compound, space group, case, experimental value, functional, mean atomic volume [Å^3/atom]
RbLiZnS2, I-4m2, -, -, DFT (PBEsol), 20.9
AuAl8, I4/mmm, +0.75% biaxial strain in the (100) plane, -, MACE-MPA-0 (machine-learned potential), 16.5
KCuMnCl6, P312, -, -, r2SCAN meta-GGA, 26.3
Ba2BiTaO6, C2/m, -3% uniaxial strain along [010], -, PET-OMat-S+D3(BJ) (machine-learned potential), 15.7
Sr2AuSbO6, C2/m, -, -, r2SCAN meta-GGA, 14.3
stannite copper zinc germanium selenide, I-42m, (100) plane strained biaxially by +2%, unstrained Cu2ZnGeSe4 (I-42m): volume 21.73 Å³/atom (diffraction), DFT (PBEsol), 21.7
URhSi5, P4/mmm, -, -, HSE06 hybrid DFT, 15.6
Co2Ni3Si10, Immm, (001) plane strained biaxially by -1.2%, -, DFT (PBEsol), 12.5
CrP2 (chromium diphosphide), P-6m2, -, -, vdW-DF, 15.3
B2Al2NP3, P3m1, [11-20] axis strained uniaxially by +0.5%, -, r2SCAN meta-GGA, 13.5
Ba9Ge4O, I4/m, [001] axis strained uniaxially by +1.5%, -, SevenNet-0 (machine-learned potential), 37.1
Y3Rh2Au, P4/mmm, -, -, HSEsol, 20.3
Ti2Al2WRu3, P4mm, -, -, r2SCAN+SOC, 14.3
AuAlBrI3, P1, -, -, PET-OMat-S+D3(BJ) (machine-learned potential), 36.3
SmFe2C2, I4/mmm, (100) plane strained biaxially by +1.5%, -, MACE-MPA-0 (machine-learned potential), 12.0
BaSr2O3, C2/m, -, -, r2SCAN meta-GGA, 18.5